Simulation summary

Within MACE-MPA-0 (machine-learned potential), tetragonal CuMnSb in I-4m2, tetragonal (+2.25% biaxial strain in the (110) plane) is found to have an average volume per atom of 19.5 Å^3/atom.

tetragonal MnO6Sr2V in P4/mmm, tetragonal was studied in PBEsol, where its average volume per atom equals 11.0 Å^3/atom.

Y4Sb2O in I4/mmm was studied in PBE (remark: doubtful), where its average volume per atom equals 24.5 Å^3/atom.

Within PBE, monoclinic AlGa3O6 in Cm, monoclinic (+1.5% uniaxial strain along [001], other dimensions held) is found to have a calculated band-gap energy of 2.35 eV. When Al0.5Ga1.5O3 (alloy, monoclinic beta, C2/m) is measured, the band gap is 5.15 eV (film, XPS energy loss onset).

Within LDA, monoclinic O5TaV in Pm, monoclinic (at 3 GPa) is found to have an average volume per atom of 11.6 Å^3/atom. In the lab, O5TaV (Pnma) at ambient pressure shows a volume of 16.19 Å³/atom (diffraction).

Within PBE+D3, trigonal Ga3InSe3Te in P3m1, trigonal (+1.2% shear strain between [1-100] and [11-20]) (remark: doubtful: the gap is so narrow that the bands may be inverted) is found to have a mh* (harmonic average over directions) of 0.093 mₑ.

TiNbCo4 in F-43m was studied in MACE-MPA-0 (machine-learned potential), where its lowest optical-branch frequency at the BZ center (negative for an imaginary mode) equals 69.99 cm-1.

Within SevenNet-l3i5+D3(BJ) (machine-learned potential), rhombohedral Al3GaO6 in R-3, rhombohedral is found to have a ΔEf of -2.80 eV/atom.

Within MACE-MPA-0 (machine-learned potential), tetragonal CrHf4N5 in I4/m, tetragonal is found to have a G_Hill of 106.5 GPa, a polycrystalline Young's modulus (Hill) of 277.4 GPa, a stiffness matrix element C11 of 383.6 GPa, a stiffness matrix element C12 of 167.0 GPa, a stiffness matrix element C13 of 144.2 GPa and a stiffness matrix element C33 of 419.9 GPa.

rhombohedral C5Si4Sn in R3m, rhombohedral was studied in PET-MAD-S 1.6 (machine-learned potential), where its stiffness matrix element C44 equals 124.5 GPa, its Hill-averaged Poisson ratio equals 0.195, its Vickers hardness predicted by an empirical model equals 22.40 GPa, its polycrystalline P-wave velocity equals 9.642 km/s, its polycrystalline transverse sound velocity equals 5.935 km/s and its elastic-constant Debye temperature TD equals 864.3 K.

rhombohedral elemental antimony (-1% biaxial strain in the (0001) plane) was studied in revPBE+D3(BJ), where its average volume per atom equals 28.7 Å^3/atom. Experimentally, unstrained Sb (R-3m) has a volume of 30.21 Å³/atom (299 K, diffraction).

hexagonal B3Ru7 in P63mc, hexagonal (+1% biaxial strain in the (10-10) plane) was studied in PBEsol, where its DOS near EF (about ±0.4 eV) equals 0.879 states/eV per atom, its E_strained − E_unstrained equals 3.354 meV per atom and its mean in-plane stress (negative in compression) equals 4.873 GPa.

Within PBEsol, orthorhombic dicalcium stannate in Pbam, orthorhombic (+3.6% shear strain between [100] and [010]) is found to have an avg. NN distance rNN of 2.152 Å, a shortest bond length from Ca to its first coordination sphere of 2.310 Å and a maximum distance from Ca to its first-shell neighbors of 2.794 Å.

rhombohedral FeMnSSe in R3m, rhombohedral (+1.2% biaxial strain in the (10-10) plane) was studied in vdW-DF, where its mean magnitude of the group velocity on the Fermi surface equals 2.950 10⁵ m/s and its maximum local spin moment equals 3.689 μ_B.

Within PBEsol, Cs2NaYCl6 in Fm-3m is found to have a calculated band-gap energy of 5.01 eV.

Within PBEsol+SOC, B1 lanthanum monophosphide (+3% biaxial strain in the (001) plane) (remark: doubtful) is found to have a DOS near EF (about ±0.2 eV) of 0.101 states/eV per atom.

Within LDA, tetragonal CaPSY in P4/mmm, tetragonal (on the lattice of CaYAsS) is found to have a calculated band-gap energy of 0.00 eV.

orthorhombic BiMg14Si in Amm2, orthorhombic (+0.75% biaxial strain in the (001) plane) was studied in PBE, where its average volume per atom equals 22.9 Å^3/atom.

orthorhombic CoFePt in Imm2, orthorhombic was studied in PBE, where its DOS near EF (about ±0.2 eV) equals 1.121 states/eV per atom, its mean magnitude of the group velocity on the Fermi surface equals 2.715 10⁵ m/s, its spin polarisation of the electronic states near the Fermi level equals -69.38 % and its maximum local spin moment equals 2.800 μ_B.

Within PBE, monoclinic Au3NaS2 in C2/m, monoclinic is found to have a D_calc of 7.541 g/cm3, an avg. NN distance rNN of 2.444 Å, a lattice parameter along the a axis of 17.59 Å, a cell length b of 4.464 Å, a unit-cell parameter c of 8.426 Å and an angle between the a and c axes of the conventional cell of 115.5 degrees.

Within LDA, BiInSe2Te in R3m (remark: doubtful: the gap is so narrow that the bands may be inverted) is found to have a mh* (harmonic average over directions) of 0.227 mₑ.

Within PBE, hexagonal Al9Mg3MnSi5 in P-62m, hexagonal is found to have a net magnetic moment μ of 0.00 μ_B/atom.

Within PET-OMat-S (machine-learned potential), orthorhombic AuBi8Pd in C222, orthorhombic (-2.25% uniaxial strain along [010], other dimensions held) is found to have an E_strained − E_unstrained of 3.769 meV per atom and a uniaxial normal stress (compression negative) of -1.946 GPa.

rhombohedral HfO4V in R-3m, rhombohedral was studied in vdW-DF-cx (remark: doubtful: it includes the strain energy of another functional's geometry), where its ΔEf equals -2.90 eV/atom.

orthorhombic manganese silicon nitride in Pna21, orthorhombic (+3.6% biaxial strain in the (001) plane) was studied in PBEsol, where its net magnetic moment μ equals 0.00 μ_B/atom.

Within PBEsol, trigonal S2SeZn3 in P3m1, trigonal is found to have a static dielectric constant ε0 of 9.5.

hexagonal GaLuO3 in P63/mmc, hexagonal was studied in PBE, where its mh* (harmonic average over directions) equals 1.178 mₑ.

rhombohedral Si3Sn in R3m, rhombohedral was studied in PET-OMAD-S (machine-learned potential) (remark: without LO-TO splitting), where its top zone-centre optical mode equals 453 cm-1.

monoclinic Bi2In2Ni3 in C2/m, monoclinic (+1.5% biaxial strain in the (100) plane) was studied in r2SCAN, where its DOS near EF (about ±0.2 eV) equals 0.506 states/eV per atom, its E_strained − E_unstrained equals 3.100 meV per atom and its mean in-plane stress (negative in compression) equals 1.619 GPa.

Within PBEsol, rhombohedral InN5Sc4 in R-3m, rhombohedral (+1.5% biaxial strain in the (0001) plane) is found to have a lattice parameter along the a axis of 3.241 Å, a unit-cell parameter c of 38.50 Å, a D_calc of 5.189 g/cm3, an avg. NN distance rNN of 2.258 Å, a shortest bond length from In to its first coordination sphere of 2.314 Å and a maximum distance from In to its first-shell neighbors of 2.314 Å.

A nanosheet of germanium(II) telluride was studied in r2SCAN, where its CBM depth below vacuum equals 3.30 eV.

trigonal AsGa2P in P3m1, trigonal (+1.5% shear strain between [11-20] and [1-100]) was studied in PET-OMat-S+D3(BJ) (machine-learned potential) (remark: without LO-TO splitting), where its top zone-centre optical mode equals 347 cm-1.